Computed values

CaAgPb in P-6m2, #187 / r²SCAN / mass density 7.64 g cm⁻³ / ΔE vs. competing phases -24 meV atom⁻¹ / cohesive energy 3.06 eV per atom / density of states at the Fermi energy 0.25 per eV per atom
RhNbO₄ in I4₁md, #109 / r²SCAN+rVV10 / net magnetic moment μ 0.00 μB/atom
inverse spinel CuCo₂O₄ in Imma, #74 / r²SCAN / shear modulus of elasticity 77 GPa / tensile modulus 205 GPa
K₂Cd₂O₃ in P2₁/c, #14, neutral Cd vacancy (V_Cd) / r²SCAN / net moment change per monovacancy (ΔM_vac) 0.00 μB
Sr2GeO4 in P21/c / r²SCANh / computed Eg (direct) 5.42 eV / mass density 4.99 g cm⁻³ / ΔE vs. competing phases -51 meV atom⁻¹
luzonite-type In₀.₂₅Ga₀.₇₅P in P-43m, #215 / G₀W₀@r²SCAN / computed fundamental band gap from G₀W₀ 2.24 eV
2H-CuAlO₂ / HSE / computed Eg (direct) 3.94 eV
InAlO₃ in P6₃/mmc, #194 / HSE / total (electronic + ionic) dielectric constant 9.9
Ni₂Ga₃Ge in R3m, #160, H in an interstitial position (Hᵢ) / r²SCAN / H–host binding energy for a single guest atom -0.72 eV / partial atomic volume of a single added H atom 3.1 Å³ / change in total magnetic moment of the cell on adding one H atom 0.00 μB
perovskite YCrO₃ / r²SCAN+U+rVV10 / shear modulus of elasticity 107 GPa / tensile modulus 275 GPa
Ba₇Sr₈Pd(O₂)₁₆ in P1, #1 / r²SCAN0 / net magnetic moment μ 0.00 μB/atom
MnAs₂O₆(10-11) slab in P-31m, #162 / r²SCAN / specific surface energy 0.95 J m-2
Cu₁₆NiGa₁₅Se₂₄S₈ in P1, #1 / r²SCAN / volume 20.9 Å^3/atom
chalcopyrite CaGeN₂ / a learned potential, harmonic, on a structure that the potential relaxed and DFT didn't / lowest zone-center optical phonon frequency (MLIP, imaginary shown as negative) 144 cm^-1 / highest zone-centre mode wavenumber from an ML force field neglecting LO/TO splitting 802 cm^-1 / phonon ω_min over cell-doubling q (ML potential, < 0 if imaginary) -45 cm^-1 / wavenumber of the largest imaginary mode from a machine-learned force field (written as negative, 0 if absent) -45 cm^-1 / highest phonon frequency from a machine-learned interatomic potential 869 cm^-1
ZrCo₂ in Fd-3m, #227 / GGA-PBEsol / E_form -0.37 eV per atom; vs lab value: formation enthalpy -107 kJ/mol, or -0.371 eV/atom (298 K, direct synthesis calorimetry)
CdIn4Sb4Se in Cm, (010) surface / r²SCAN+rVV10 / specific surface energy 0.54 J m-2
SrZn₂ in Imma, #74 / r²SCAN / volume 23.3 Å^3/atom; vs lab value: volume 24.28 Å³/atom (diffraction)
SrGe₄O₉ in P321, #150 / HSEsol / computed Eg (direct) 5.36 eV / mass density 4.98 g cm⁻³ / ΔE vs. competing phases 3 meV atom⁻¹
CsCd(NO₂)₃ in R3, #146 / r²SCAN+rVV10 / E_form -0.78 eV per atom
MgCl6 in C2/m / r²SCAN+rVV10 / E_form -1.05 eV per atom
Sc₂Rh₅Sn in Pbam, #55 / r²SCAN / net magnetic moment μ 0.00 μB/atom
Sb₂TeSe₂ in R3m, #160 / r²SCAN / r2SCAN electronic dielectric constant 25.58
TiSnO₄ in P-42₁m, #113 / r²SCAN / net magnetic moment μ 0.00 μB/atom
Pb₂TiO₄ in Pnma, #62 / r²SCAN+rVV10 / net magnetic moment μ 0.00 μB/atom